Simulation summary

Task: estimate the DFT-PBE result for a sheet of germanium monoxide.
Answer: ionization energy 5.65 eV

Q: What does DFT-PBEsol give for BiSc<sub>2</sub>InN<sub>4</sub> (P4/mmm) ((001) in-plane biaxial strain of +1%)?
A: The density of states within about 0.2 eV of the Fermi level is 0.135 states/eV per atom, the energy relative to the unstrained cell is 2.567 meV/atom and the mean in-plane stress, positive in tension is 3.362 GPa.

Q: What does DFT-PBE give for TiNbSi<sub>2</sub> (P4/mmm)?
A: The lowest optical phonon at the zone centre (negative if imaginary) is 103.5 cm⁻¹.

Q: What does DFT-PBEsol give for In<sub>3</sub>GaSb<sub>2</sub>P<sub>2</sub> (Cmm2) (remark: without LO-TO splitting)?
A: The highest zone-center phonon frequency is 295 cm-1.

Task: estimate the MACE-MPA-0 (machine-learned potential) result for PtMnSb (I-4m2) (remark: not the ground state; doubtful).
Answer: shear modulus (Hill average) 35.67 GPa, Young's modulus (Hill average) 96.77 GPa, highest zone-centre vibration of the computed cell 190.2 cm⁻¹, Poisson's ratio (Hill average) 0.356, longitudinal speed of sound in a polycrystal 3.977 km/s and transverse speed of sound in a polycrystal 1.879 km/s

Task: estimate the DFT-PBEsol result for MoAg (Cmmm).
Answer: lattice constant a 3.716 Å, lattice constant b 3.743 Å, lattice constant c 4.512 Å, density 10.79 g/cm³ and mean distance to the nearest neighbour 2.637 Å

Q: What does GLLB-SC give for GeSi5N8 (I-4) (+1% biaxial strain in the (110) plane) (remark: doubtful)?
A: The hole mass (harmonic mean over directions) is 1.312 m_e.

Task: estimate the DFT-PBE result for a sheet of chromium(III) oxychloride.
Answer: ionization energy 5.80 eV

Q: What does MACE-MPA-0 (machine-learned potential) give for AgCu<sub>4</sub> (C2/m) ((100) in-plane biaxial strain of +1%)?
A: The energy relative to the unstrained cell is 0.711 meV/atom and the mean in-plane stress, positive in tension is 0.742 GPa.

Q: What does RPBE give for Ru<sub>2</sub>Ir (P-3m1)?
A: The density of states within about 0.2 eV of the Fermi level is 0.973 states/eV per atom and the mean Fermi velocity is 5.809 10⁵ m/s.

Task: estimate the RPBE result for NaSnP (P6<sub>3</sub>mc).
Answer: elastic constant C33 32.88 GPa, elastic constant C44 7.51 GPa, Poisson's ratio (Hill average) 0.245, longitudinal speed of sound in a polycrystal 3.569 km/s, transverse speed of sound in a polycrystal 2.074 km/s and elastic Debye temperature 226.8 K

Task: estimate the Stillinger-Weber (force field) result for 8H-ZnS (P63mc) (+4.5% uniaxial strain along [0001]).
Answer: volume 20.1 Å³/atom
In the lab, unstrained ZnS (8-layer polytype, P63mc) shows a volume of 19.71 Å³/atom (diffraction).

Q: What does PBE+D3(BJ) give for B<sub>4</sub>N<sub>3</sub>As (Pmm2)?
A: The volume is 10.9 Å³/atom.

Task: estimate the SevenNet-0 (machine-learned potential) result for MnFeCr<sub>4</sub>S<sub>8</sub> (F-43m) (remark: not the ground state).
Answer: longitudinal speed of sound in a polycrystal 4.450 km/s, transverse speed of sound in a polycrystal 2.495 km/s and elastic Debye temperature 316.1 K

Task: estimate the DFT-PBEsol result for Nb6AlBi (Pm-3, No. 200).
Answer: density 9.205 g/cm³, mean distance to the nearest neighbour 2.615 Å, lattice constant a 5.231 Å and mean distance from the Bi site to its 12 nearest neighbours 2.948 Å

Task: estimate the DFT-PBE result for Nd<sub>4</sub>MnCd (F-43m).
Answer: lattice constant a 14.07 Å